r²SCAN predicts that RuFeNb$_6$ [#139] has an atomic volume of 16.7 A^3/atom.
r²SCAN predicts that TcAg$_3$I$_2$F$_6$ [#2] has an atomic volume of 19.5 A^3/atom.
r2SCAN+U gives CsNpF6 [R-3] an atomic volume of 19.2 A^3/atom.
r²SCAN predicts that Sc$_4$BiTeSe$_2$ [#10] has an atomic volume of 23.1 A^3/atom.
r²SCAN predicts that Sc2Se [P63/mmc] has an atomic volume of 22.6 A^3/atom.
r²SCAN gives CuY$_4$S$_2$ [#63] an atomic volume of 23.7 A^3/atom.
r²SCAN gives AgCu$_3$Pd$_3$ [#176] an atomic volume of 13.9 A^3/atom.
r2SCAN+rVV10 gives UTl$_5$Se$_5$ [#12] an atomic volume of 31.6 A^3/atom.
r2SCAN+rVV10 predicts that ThY$_2$Rb$_3$S$_6$ [#12] has an atomic volume of 27.4 A^3/atom.
r2SCAN+rVV10 gives AgCs$_2$Cl$_5$ [#107] an atomic volume of 32.1 A^3/atom.
r²SCAN gives InAg$_2$S$_3$ [#43] an atomic volume of 23.9 A^3/atom.
r2SCAN+U gives FeBaO$_3$ [#194] an atomic volume of 13.1 A^3/atom. Measurements on FeBaO3 (R3m) find a volume of 13.08 Å³/atom (293 K, diffraction).